First-principles data

Within r²SCAN, scheelite-type ZrSiO₄ ((001) biaxial strain, ε = +0.8%) is found to have a mean atomic volume of 9.9 Å³ per atom. In the lab, unstrained ZrSiO4 (I41/a) shows a volume of 10.09 Å³/atom (diffraction).
Within optB86b-vdW, ScHfGe₄ (space group Pm, #6) is found to have a mean atomic volume of 18.2 Å³ per atom.
Within HSE06, CrPt2Pd (space group P4/mmm) is found to have a mean atomic volume of 14.9 Å³ per atom.
BaZrSe₃ (space group Cmmm, #65) was studied in MACE-MPA-0 (machine-learned potential), where its mean atomic volume equals 29.5 Å³ per atom.
Within HSE06, ScAgCd₂ (space group Fm3̄m, #225) ((111) biaxial strain, ε = +1.6%) is found to have a mean atomic volume of 20.5 Å³ per atom.
ZrNb₂Al₂ (space group P4/mbm, #127) was studied in HSE06, where its mean atomic volume equals 17.9 Å³ per atom.
RbGaH₄ (space group F4̄3m, #216) ((111) biaxial strain, ε = +1%) was studied in r²SCAN, where its mean atomic volume equals 18.1 Å³ per atom.
Cu₅ZnSe (space group P4/mmm, #123) was studied in SevenNet-l3i5 (machine-learned potential), where its mean atomic volume equals 13.9 Å³ per atom.
GeSi2 (space group Imma) was studied in PET-OMAD-S (machine-learned potential), where its mean atomic volume equals 20.8 Å³ per atom.
Within r²SCAN, orthorhombic MoB is found to have a mean atomic volume of 10.3 Å³ per atom. In the lab, MoB (I41/amd) shows a volume of 10.23 Å³/atom (diffraction).
Within r²SCAN, Ni₂CuIn (space group I4̄m2, #119) is found to have a mean atomic volume of 12.9 Å³ per atom.
Within r²SCAN, PdSnS₂ (space group R3̄m, #166) is found to have a mean atomic volume of 18.7 Å³ per atom.
Within SOGGA, In₂SnS (space group I4̄2d, #122) is found to have a mean atomic volume of 30.1 Å³ per atom.
PbZnS2 (space group Pmn21) (at 4 GPa) was studied in rVV10, where its mean atomic volume equals 22.0 Å³ per atom.
Within HSE06, BaSrCaTeO₆ (space group Cm, #8) is found to have a mean atomic volume of 14.4 Å³ per atom.
Within rVV10, Hf2Zr2Se7Te (space group Pm) is found to have a mean atomic volume of 26.7 Å³ per atom.
Within HISS, ordered In₀.₈Al₀.₂N (space group R3m, #160) is found to have a mean atomic volume of 14.1 Å³ per atom.
Within MACE-MPA-0 (machine-learned potential), Zn2SnSiN4 (space group I-4) (+2% biaxial strain in the (001) plane) is found to have a mean atomic volume of 12.4 Å³ per atom.
Within HSE12s, Ga4As2BiP (space group I-4) (+0.8% biaxial strain in the (110) plane) is found to have a mean atomic volume of 24.4 Å³ per atom.
Within r²SCAN, Li3VO4 (space group I-42m) is found to have a mean atomic volume of 10.5 Å³ per atom. In the lab, Li3VO4 (Pmn21) shows a volume of 10.65 Å³/atom (diffraction).
HfIr₂In (space group I4/mmm, #139) was studied in PBEsol, where its mean atomic volume equals 16.6 Å³ per atom.
ordered Ta₀.₅Nb₀.₅ (space group Fd3̄m, #227) was studied in MS0, where its mean atomic volume equals 17.6 Å³ per atom.
Within LDA, BaCaSi (space group Pnma, #62) is found to have a mean atomic volume of 30.7 Å³ per atom.
WRu2Zn (space group P4/mmm) was studied in HSE06, where its mean atomic volume equals 14.1 Å³ per atom.